formula  symmetry  case  method  remark  result  experiment
ruthenium cobalt silicide (RuCoSi₂)  P2₁  -3% equibiaxial strain in (001), other strain components zero  PBEsol  doubtful: the average over energy may be far from the value at the Fermi level itself, and can even change the other way  density of states within about 0.2 eV of the Fermi level 0.711 states/eV per atom  -
Cs₂Tl₂Br₃Cl₃  Fmm2  -  r2SCAN0  -  calculated band gap 2.12 eV  -
magnesium metagermanate  P4mm  external pressure of 1 GPa  PBE+D3(BJ)  -  volume 11.3 Å³ per atom  MgGeO3 (C2/c) at ambient pressure: volume 10.88 Å³/atom (293 K, diffraction)
cubic ReO3  Pm-3m  -  PET-MAD-S 1.6 (machine-learned potential)  -  lowest optical phonon at the zone centre (negative if imaginary) 346.9 cm⁻¹  -
51R-silicon carbide  -  ε_biax = -1% in the (0001) plane  PBEsol  -  lattice constant a 3.048 Å; lattice constant c 128.7 Å; density 3.281 g/cm³; mean distance to the nearest neighbour 1.871 Å; shortest distance from Si to its first shell of neighbours 1.870 Å; longest distance from Si to its first shell of neighbours 1.891 Å  unstrained SiC (51R(1), R3m): a = 3.073 Å (hexagonal axes); unstrained SiC (51R, R3m): density 3.218 g/cm³ (300 K)
titanium niobium molybdenum silicide (Ti₂NbMoSi₄)  Pmm2  -  MS2  -  density of states within about 0.2 eV of the Fermi level 0.464 states/eV per atom  -
cadmium zinc telluride (CdZn₂Te₃)  C222₁  ε_biax = +1.5% in the (100) plane  PET-OMAD-S+D3(BJ) (machine-learned potential)  -  volume 29.1 Å³ per atom  -
SnSi2Ge3  Cc  -  GFN1-xTB (tight binding)  -  bulk modulus 75 GPa  -
Sc₄InB₂N₇  Cm  ε_biax = -1% in the (001) plane  SevenNet-0 (machine-learned potential)  -  energy relative to the unstrained cell 1.551 meV/atom; mean in-plane stress, positive in tension -2.062 GPa  -
lithium bismuth oxide (LiBiO₂)  R3̄m  -  MACE-MPA-0 (machine-learned potential)  -  elastic constant C11 142.7 GPa; elastic constant C12 79.05 GPa; elastic constant C13 27.62 GPa; elastic constant C33 91.73 GPa; elastic constant C44 16.27 GPa  -
calcium nickel silicide (Ca₃Ni₇Si₄)  Pnnm  -  PBE  -  formation energy -0.41 eV per atom  -
intermetallic CoRu  Cmcm  -  r2SCAN  doubtful: it includes the strain energy of another functional's geometry  formation energy 0.29 eV per atom  -
HfTi6C7  R-3m  at 12 GPa  PBE  -  lattice constant a 3.057 Å; lattice constant c 52.25 Å; density 6.475 g/cm³; mean distance to the nearest neighbour 2.154 Å; shortest distance from Ti to its first shell of neighbours 2.147 Å; longest distance from Ti to its first shell of neighbours 2.148 Å  -
AlB₄N₄P  R3m  ε_biax = +1.5% in the (0001) plane  MACE-MPA-0 (machine-learned potential)  -  energy relative to the unstrained cell 5.346 meV/atom; mean in-plane stress, positive in tension 7.193 GPa  -
lisitsynite (KBSi₂O₆)  -  uniaxial [001] strain of +3%  PBEsol  -  calculated band gap 5.33 eV  -
ZrNbCN  P4/mmm  +3.6% equibiaxial strain in (001), other strain components zero  PBEsol  -  lowest optical phonon at the zone centre (negative if imaginary) 179.6 cm⁻¹  -
wurtzite cadmium telluride  P6₃mc  -  PBEsol  -  shear modulus (Hill average) 13.81 GPa; Young's modulus (Hill average) 37.31 GPa; elastic constant C11 61.06 GPa; elastic constant C12 35.02 GPa; elastic constant C13 28.24 GPa; elastic constant C33 71.35 GPa  CdTe (F-43m): shear modulus 14.2 GPa, Young's modulus 38.1 GPa (literature aggregate value)
Ge₂SbAsTe₅  P3m1  -  SevenNet-0 (machine-learned potential)  doubtful: it includes the strain energy of another functional's geometry  formation energy -0.11 eV per atom  -
silver sulfide  Pn3̄m  -  PBE  -  formation energy -0.06 eV per atom  Ag2S (α orthorhombic, P21/c): formation enthalpy -32.59 kJ/mol (298.15 K)
ordered GaP₀.₅As₀.₅  P4̄m2  ε_biax = -0.5% in the (100) plane  HSE06@PBE  -  calculated smallest direct gap 2.003 eV  GaP0.5As0.5 (alloy, F-43m): smallest direct gap 2.04 eV (polycrystal, 1e+17 carriers per cm³, 300 K, electroreflectance)
L12 MnNi₃  -  -  PBE  -  net magnetic moment 1.20 μB per atom  saturation moment per atom 1.1 μB (Cu3Au(L1_2) type, ordered, extrapolated to 0 K, highest reported value)
B1 zirconium nitride  -  -  SCAN  -  formation energy -2.00 eV per atom  formation enthalpy -87 kcal/mol (298 K)
Mg2Zn2S3Se  Amm2  -  PBE  -  longest distance from S to its first shell of neighbours 2.479 Å  -
intermetallic Hf₃NbFe₈  P3m1  uniaxial [0001] strain of +1.6%  PBEsol  -  net magnetic moment 1.09 μB per atom  -